We ran GGA-PBEsol on the (11-20) surface of InGaN2 (P3m1) (5.0 Å film) and found that its ionization energy is 5.34 eV.
We ran GGA-PBEsol on a neutral Se-on-Te antisite (SeTe) (site 3 of 8) in a sheet of Bi5SbSeTe8 (30-atom cell) and found that its ionization energy is 5.32 eV.
We ran HSEsol on a (11-20)-oriented surface of GaAlSb2 (No. 160) (6.5 Å film) and found that its ionization energy is 5.14 eV.
We ran r2SCAN meta-GGA on the (100) surface of TiVO4 (I-4m2) (7.5 Å film) and found that its ionization energy is 4.79 eV.
We ran HSE06@PBE on a (001)-oriented surface of GaCl2 (No. 52) (14.2 Å film) and found that its ionization energy is 7.67 eV.
When a sheet of CdGeBr6 is calculated with HSEsol, the ionization energy is 7.82 eV.
We ran DFT-LDA on a (110)-oriented surface of c-BN (19.1 Å film) and found that its ionization energy is 7.01 eV.
When a (010)-oriented surface of La2OS2 (No. 62) (6.1 Å film) is calculated with GGA-PBEsol, the ionization energy is 4.87 eV.
We ran LDA+U on a (010)-oriented surface of Li2MnO2F (No. 9) (4.4 Å film) and found that its ionization energy is 4.38 eV.
When the (100) surface of KO3Cl (Pnma) (6.9 Å film) is calculated with GGA-PBE, the ionization energy is 6.57 eV.
When a (100)-oriented surface of MgCu2O3 (No. 59) (4.0 Å film) is calculated with DFT-LDA, the ionization energy is 5.58 eV.
In the lab, the (110) surface of CdTe (F-43m) shows an ionisation energy of 5.8 eV ((110) face). When a (110)-oriented surface of CdTe (9.2 Å film) is calculated with GGA-PBEsol, the ionization energy is 5.29 eV.